Q: What does RPBE give for Ti3Si3N8 [R3] (remark: doubtful: it includes the strain energy of another functional's geometry)?
A: The ΔH$_{f}$ is -0.81 eV per atom.

Task: estimate the PET-OMAD-S (machine-learned potential) result for scandium mononitride [P$\bar{6}$m2, hexagonal].
Answer: ΔE relative to the B1 phase 551.5 meV/atom

Q: What does GGA-PBE give for Li$_{2}$CdMn$_{3}$O$_{8}$ [R$\bar{3}$m, rhombohedral] (-1.5% biaxial strain in the (11-20) plane)?
A: The maximum spin magnetic moment on a single atom is 2.459 μB, the E(ε) − E(0) is 2.923 meV/atom and the mean in-plane stress σ$_{∥}$ (positive = tensile) is -2.750 GPa.

Task: estimate the GGA-PBEsol result for NbCoAl [Amm2] (+0.5% uniaxial strain along [010]).
Answer: lattice parameter along the a axis 7.862 Å, length of lattice vector b 5.002 Å, length of lattice vector c 8.366 Å, volumetric mass density 7.220 g/cc, mean nearest-neighbor separation 2.481 Å and shortest bond length from Nb to its first coordination sphere 2.671 Å

Task: estimate the GGA-PBE result for MoWN$_{2}$ [P3m1, trigonal].
Answer: volumetric mass density 12.60 g/cc, mean nearest-neighbor separation 2.179 Å, lattice parameter along the a axis 2.857 Å and length of lattice vector c 22.95 Å

Task: estimate the DFT-LDA result for YNb [Cm, monoclinic] (-3% uniaxial strain along [100]).
Answer: density of states within about 0.2 eV of the Fermi energy 1.255 states/eV per atom

Task: estimate the PBE+D3(BJ) result for WZrS$_{4}$ [P$\bar{6}$m2, hexagonal].
Answer: atomic volume 19.3 Å3/atom

Task: estimate the GGA-PBEsol result for Sn$_{3}$SSe$_{2}$ [Cmmm, orthorhombic].
Answer: volumetric mass density 5.915 g/cc, mean nearest-neighbor separation 2.919 Å, lattice parameter along the a axis 5.888 Å, length of lattice vector b 17.68 Å and length of lattice vector c 5.890 Å

Q: What does GGA-PBE give for Mg$_{2}$Ni [Fm$\bar{3}$m, cubic]?
A: The atomic volume is 19.3 Å3/atom.
Experiment gives Mg2Ni (P6222) a volume of 17.17 Å³/atom (diffraction).

Task: estimate the PET-OMat-S (machine-learned potential) result for Hf$_{2}$Ga$_{6}$C [Fm$\bar{3}$m, cubic].
Answer: ΔH$_{f}$ 0.21 eV per atom

Q: What does rev-vdW-DF2 give for SnMoSTe$_{3}$ [P3m1, trigonal] (on the lattice of TiMoSTe3)?
A: The density of states within about 0.2 eV of the Fermi energy is 0.439 states/eV per atom.

Task: estimate the non-SCC DFTB (tight binding) result for 6H-SiC [P63mc] (at 12 GPa, started as P63mc (form 2)).
Answer: atomic volume 10.0 Å3/atom
When SiC (6-layer polytype, P63mc) at ambient pressure is measured, the volume is 10.36 Å³/atom (diffraction).

Task: estimate the r²SCAN+rVV10 result for trigonal selenium [P3$_{2}$21, trigonal].
Answer: lowest ω$_{opt}$(Γ) (< 0 if imaginary) 109.4 1/cm

Q: What does rev-vdW-DF2 give for Al$_{4}$Se$_{3}$S [P3m1, trigonal] (on the lattice of Ga4Se3S)?
A: The average electron effective mass is 0.50 m₀.

Task: estimate the GGA-PBEsol result for GeSi$_{3}$C$_{3}$Sn [R3m, rhombohedral] (-0.5% uniaxial strain along [1-100]).
Answer: density of states within about 0.2 eV of the Fermi energy 0.140 states/eV per atom, E(ε) − E(0) 0.283 meV/atom and tension-positive uniaxial stress -1.233 GPa

Q: What does r²SCAN+rVV10 give for PdN$_{6}$H$_{12}$O$_{4}$ [C2/m, monoclinic] (remark: doubtful: the cells may be in different spin or electronic states, so their differences needn't come from the stated change)?
A: The ΔH$_{f}$ is -0.38 eV per atom.

Q: What does PET-MAD-S 1.6+D3(BJ) (machine-learned potential) give for InGa$_{3}$Te$_{4}$ [P3m1, trigonal]?
A: The ΔH$_{f}$ is -0.43 eV per atom.

Task: estimate the HSE result for TiZrO4 [Cmmm].
Answer: calculated smallest direct gap 3.785 eV
Measurements on TiZrO4 (alloy, Pbcn) find a band gap of 3.65 eV (diffuse reflectance at room temperature).

Task: estimate the r²SCAN result for In$_{2}$GaAs$_{2}$Sb [Cm, monoclinic] (+1.6% biaxial strain in the (100) plane, other dimensions held).
Answer: E(ε) − E(0) 5.721 meV/atom and mean in-plane stress σ$_{∥}$ (positive = tensile) 1.975 GPa

Q: What does DFT-LDA give for NbMo$_{2}$PtS$_{8}$ [P$\bar{6}$m2, hexagonal]?
A: The density of states within about 0.4 eV of the Fermi energy is 0.418 states/eV per atom.

Task: estimate the vdW-DF-C09 result for Zn$_{2}$GaAl$_{3}$O$_{8}$ [Cm, monoclinic].
Answer: average electron effective mass 0.29 m₀

Task: estimate the GFN1-xTB (tight binding) result for W2MoReS8 [P-6m2] (remark: doubtful: it relaxed to a cell whose proportions differ from the given one's by over 8%).
Answer: atomic volume 17.3 Å3/atom

Task: estimate the GGA-PBEsol result for YGaAl$_{2}$N$_{4}$ [P$\bar{4}$2m, tetragonal].
Answer: average electron effective mass 0.23 m₀

Task: estimate the r²SCAN+rVV10 result for CdMn$_{3}$S$_{4}$ [P$\bar{3}$m1, trigonal] (at 1.5 GPa).
Answer: total magnetic moment per atom 0.62 μB per atom